Simulation summary

tetragonal Al2TaRu3 (space group #123) by r2SCAN (remark: without LO-TO splitting) → highest-frequency Γ mode without LO–TO splitting 383 1/cm
rhombohedral ordered Ga0.5Al0.5Sb (space group #166) by LAK (remark: doubtful: it includes the strain energy of another functional's geometry) → ΔH_f 0.18 eV/atom
tetragonal TiTaNb2 (space group #99), at the lattice parameters of TiTaMo2 by r2SCAN (remark: doubtful) → 300 K lattice-scattering resistivity in the basal plane 35.20 μΩ cm, e-ph resistivity at 300 K (I ∥ c) 52.75 μΩ cm, λ_ep 1.834, mean free path of electrons at 300 K 1.423 nm
delafossite LaCuO2 (space group R-3m) by PBE+U (remark: doubtful) → hole conductivity effective mass (directional harmonic mean) 4.149 m₀
tetragonal HfZrCO (space group #123) by PBE+SOC → DOS within ~0.2 eV of E_F 0.348 states/eV per atom, mean Fermi speed 7.628 10⁵ m/s
rhombohedral VWCO (space group #160) by PBEsol → lowest ω_opt(Γ) (< 0 if imaginary) 186.4 1/cm
zinc-blende CdTe, (001) in-plane biaxial strain of +1% by PET-MAD-S 1.6 (machine-learned potential) → V/N 35.4 Å3/atom; vs observed: unstrained CdTe (F-43m): volume = 34.01 Å³/atom (diffraction)
NiAs-type ScTe (space group #194) by PBE → V/N 25.6 Å3/atom
α′-Ag3In (space group Pm-3m), -1% biaxial strain in the (001) plane by PBEsol+D3(BJ) (remark: doubtful) → DOS within ~0.2 eV of E_F 0.278 states/eV per atom
antifluorite Na2Se, -1.5% [001] uniaxial strain by LDA → calculated minimum direct band gap 2.044 eV
cubic YAg2Cd (space group #225) by PBEsol → V/N 20.2 Å3/atom
cubic KAlSi (space group #216) by PBEsol → crystallographic density D_x 2.114 g/cm^3, avg. NN distance r_NN 2.885 angstrom, unit-cell edge length a 6.664 angstrom, ⟨d_NN⟩ (K site, 4-fold coordination) 2.885 angstrom
antifluorite Na2Te, -2% [001] uniaxial strain by r2SCAN → strain energy 1.469 meV per atom, uniaxial stress σ (positive in tension) -0.544 GPa
half-Heusler HfNiSn (space group F-43m), at 12 GPa by r2SCAN → V/N 17.3 Å3/atom; vs observed: HfNiSn (F-43m) at ambient pressure: volume = 18.77 Å³/atom (diffraction)
Ti2PtAl (space group I4/mmm) by PBEsol → in-plane ρ_0 × λ (⊥ c) 5.702 10⁻¹⁶ Ω m², ρ_0λ along c 12.70 10⁻¹⁶ Ω m²
Zn2SeTe (space group P-4m2) by PBEsol → crystallographic density D_x 5.575 g/cm^3, avg. NN distance r_NN 2.507 angstrom, unit-cell edge length a 4.149 angstrom, c lattice constant 5.836 angstrom, ⟨d_NN⟩ (Zn site, 4-fold coordination) 2.538 angstrom